Ga$_{2}$ZnMgSr (I$\bar{4}$m2), +0.75% biaxial strain in the (110) plane by mBEEF => volume 22.1 Å^3/atom
Sc$_{2}$SbBi (P6$_{3}$/mmc), +1% biaxial strain in the (0001) plane by BEEF-vdW => volume 27.4 Å^3/atom
Pb2CaSnTe4 (P2/m) by PET-OMat-S (machine-learned potential) => volume 34.3 Å^3/atom
AlCu (P6/mmm) by HSE06 => volume 15.2 Å^3/atom [expt.: AlCu (C2/m): volume = 14.03 Å³/atom (diffraction)]
Ta$_{6}$O (C2/m), -2.4% biaxial strain in the (001) plane by r²SCAN => volume 15.9 Å^3/atom
ordered In$_{0.5}$Ga$_{0.5}$S (R3m), -1% biaxial strain in the (0001) plane by SevenNet-l3i5+D3(BJ) (machine-learned potential) => volume 23.7 Å^3/atom
Sn$_{2}$Au$_{2}$MgSr (P$\bar{3}$m1) by SevenNet-0 (machine-learned potential) => volume 24.8 Å^3/atom
VSc$_{3}$O$_{4}$Br$_{4}$ (Fmm2), at 6 GPa by CHGNet 0.3.0+D3(BJ) (machine-learned potential) => volume 17.7 Å^3/atom
LiNaCsP (R3m) by r²SCAN => volume 30.7 Å^3/atom
AlCuNiNb (P6$_{3}$mc) by rVV10 => volume 14.3 Å^3/atom
GePb$_{2}$Te$_{3}$ (P$\bar{3}$m1), at 6 GPa by LDA => volume 27.1 Å^3/atom
PdAuIn2 (P-3m1) by HSE06 => volume 21.4 Å^3/atom